Simulation summary

TlHfF<sub>7</sub> (thallium hafnium fluoride) (space group P2<sub>1</sub>, monoclinic) was studied in hybrid DFT (HSE06), where its theoretical band gap equals 5.32 eV. Within DD-RSH-CAM with spin-orbit coupling, orthorhombic BiB<sub>3</sub>O<sub>6</sub> is found to have a theoretical band gap of 5.50 eV. As measured, BiB3O6 (C2) has a band gap of 4.55 eV (single crystal). Within hybrid DFT (HSE06), In<sub>3</sub>GaSnSe<sub>3</sub>S (space group Pa-3, cubic) is found to have a theoretical band gap of 1.96 eV. Within DFT (r2SCAN), InZr<sub>2</sub>N<sub>3</sub> (indium zirconium nitride) (space group R-3m, rhombohedral) is found to have a theoretical band gap of 0.00 eV. Mg<sub>3</sub>WO<sub>6</sub> (magnesium tungsten oxide) (space group P2<sub>1</sub>/c, monoclinic) was studied in r²SCANh, where its theoretical band gap equals 4.51 eV. Within hybrid DFT (HSE06), NaMgP (sodium magnesium phosphide) (space group P4/nmm, tetragonal) is found to have a theoretical band gap of 2.42 eV. Within DFT (r2SCAN), Ti<sub>3</sub>AlN (titanium aluminum nitride) (space group Cmcm, orthorhombic) is found to have a theoretical band gap of 0.00 eV. Hg<sub>8</sub>Cd<sub>7</sub>PdO<sub>16</sub> (mercury cadmium palladium oxide) (space group P-1, triclinic) was studied in hybrid DFT (HSE06), where its theoretical band gap equals 1.36 eV. Within DFT (r2SCAN), Pb<sub>7</sub>PtCr<sub>8</sub>O<sub>32</sub> (lead platinum chromium oxide) (space group P1, triclinic) is found to have a theoretical band gap of 1.50 eV. Within hybrid DFT (HSE06), MgSi<sub>5</sub>P<sub>2</sub> (space group P-4m2, tetragonal) is found to have a theoretical band gap of 0.88 eV. Within HSEsol, Cs<sub>12</sub>Ag<sub>6</sub>Bi<sub>5</sub>AuCl<sub>36</sub> (space group C2/m, monoclinic) is found to have a theoretical band gap of 0.97 eV. BiMn<sub>3</sub>(IO<sub>3</sub>)(SeO<sub>3</sub>)<sub>7</sub> (space group P1, triclinic) was studied in hybrid DFT (HSE06), where its theoretical band gap equals 1.92 eV. Within r²SCAN+U, NaNd<sub>2</sub>FeO<sub>6</sub> (sodium neodymium iron oxide) (space group Cm, monoclinic) (remark: 4f levels left out) is found to have a theoretical band gap of 0.28 eV. CrSi (chromium silicide) (space group P4/nmm, tetragonal) was studied in DFT (r2SCAN), where its theoretical band gap equals 0.00 eV. Experiment gives CrSi (P213) a band gap of 0 eV (metallic, no gap). MgGe8Te2 (space group P-3m1) was studied in r²SCAN+rVV10, where its theoretical band gap equals 0.00 eV. Ba<sub>3</sub>Ta<sub>3</sub>O<sub>10</sub> (barium tantalum oxide) (space group C2/m, monoclinic) was studied in DFT (r2SCAN), where its theoretical band gap equals 0.00 eV. Within HSEsol, Hg<sub>3</sub>ZnSe<sub>4</sub> (mercury zinc selenide) (space group I-42m, tetragonal) is found to have a theoretical band gap of 0.31 eV. Cs<sub>4</sub>Cu<sub>2</sub>Mg<sub>2</sub>Ga<sub>2</sub>Se<sub>5</sub>S<sub>3</sub> (space group C2, monoclinic) was studied in HSEsol, where its theoretical band gap equals 2.30 eV. Within hybrid DFT (HSE06), Mg<sub>2</sub>Be<sub>4</sub>GaAl<sub>3</sub>N<sub>8</sub> (space group P-3m1, trigonal) is found to have a theoretical band gap of 3.78 eV. Within hybrid DFT (HSE06), CsBiTe2 (space group P-3m1) is found to have a theoretical band gap of 1.38 eV. Within DFT (r2SCAN), NiPdSi<sub>2</sub> (nickel palladium silicide) (space group P2<sub>1</sub>/m, monoclinic) is found to have a theoretical band gap of 0.00 eV. Within DFT (r2SCAN), CuTe (copper telluride) (space group P-3m1, trigonal) (no spin) is found to have a theoretical band gap of 0.00 eV. SmBO<sub>3</sub> (space group C2/c, monoclinic) was studied in hybrid DFT (HSE06) (remark: 4f levels left out), where its theoretical band gap equals 6.52 eV. CaPb2MgO6 (space group R3) was studied in hybrid DFT (HSE06), where its theoretical band gap equals 2.45 eV.